Computed values

Q: What does HSE06 give for orthorhombic CuTaO3 in Cmcm?
A: The theoretical band gap is 3.0 eV.
As measured, CuTaO3 (R-3c) has a band gap of 2.23 eV (powder, diffuse reflectance).

Task: estimate the PBE result for MnPtNi2 in Pmm2 (-2.4% biaxial strain in the (010) plane).
Answer: maximum distance from Pt to its first-shell neighbors 2.733 Å and out-of-plane strain normal to (010) 2.508 %

Task: estimate the r2SCAN result for rhombohedral CdZnSeTe in R3m.
Answer: mean atomic volume 29 Å3/atom

Q: What does PBEsol give for C54 titanium disilicide in Fddd ((001) in-plane biaxial strain of +3%)?
A: The unit cell dimension a is 4.901 Å, the length of lattice vector b is 8.423 Å, the lattice parameter c is 8.432 Å, the theoretical density is 3.971 g cm⁻³, the ⟨dNN⟩ is 2.534 Å and the d_min(Ti–first shell) is 2.541 Å.
As measured, TiSi2 (Fddd) has a = 4.8, b = 8.27, c = 8.55 Å (quoted from Rosenkranz and Frommeyer, on the paper's own axes). As measured, unstrained TiSi2 (Fddd) has a density of 4.07 g/cm³.

Q: What does PBE give for a two-dimensional crystal of WMoS2Te2 (biaxial in-plane strain ε = +2%) (remark: doubtful)?
A: The ionization energy is 5.1 eV.

Q: What does SCAN give for trigonal AlBN2 in P3m1?
A: The theoretical band gap is 4.8 eV.

Task: estimate the PBEsol result for rock-salt ScP in Fm-3m.
Answer: ΔHf -1.6 eV per atom
Experiment gives ScP (Fm-3m) a formation enthalpy of -343 kJ/mol, or -1.78 eV/atom (298 K, Knudsen effusion at 1767-2209 K).

Task: estimate the RPBE result for a sheet of VS2 (+1.5% uniaxial strain in its plane, at right angles to a shortest lattice vector).
Answer: magnetization M 0.3 Bohr magnetons per atom